First-principles data

[rVV10] YLiI4 (C2/m): bulk modulus = 17 GPa
[DFT-r2SCAN] thortveitite (Sc2Si2O7) (C2/m), at 6 GPa: lattice constant a = 6.469 Å, lattice constant b = 8.382 Å, lattice constant c = 4.645 Å, density = 3.483 g/cm³, mean distance to the nearest neighbour = 1.698 Å, shortest distance from Sc to its first shell of neighbours = 2.068 Å [observed: Sc2Si2O7 (C2/m): a = 6.503, b = 8.498, c = 4.682 Å (structure refinement, on the paper's own axes); Sc2Si2O7 (C2/m) at ambient pressure: density 3.39 g/cm³]
[SevenNet-l3i5+D3(BJ) (machine-learned potential)] ZnHg2Be3Te6 (P3m1): volume = 27.2 Å³/atom
[PET-MAD-S 1.6 (machine-learned potential)] CsHgInI6 (P312): shear modulus (Hill average) = 3.20 GPa, Young's modulus (Hill average) = 8.81 GPa, elastic constant C11 = 19.94 GPa, elastic constant C12 = 11.91 GPa, elastic constant C13 = 7.55 GPa, elastic constant C33 = 16.31 GPa
[HSE06+D3(BJ)] VNO2F6 (Cmmm), at 4 GPa: calculated smallest direct gap = 5.174 eV
[r²SCAN+rVV10] Ti2PbBaO6 (P4mm): calculated band gap = 2.18 eV
[DFT-PBEsol] AlK3P2 (Ibam), +1.6% isotropic strain within the (001) plane (remark: doubtful): mean electronic relative permittivity = 6.059, long-wavelength refractive index (mean over directions) = 2.462
[DFT-PBEsol] Pb5GeTe6 (C2/m): elastic Debye temperature = 195.6 K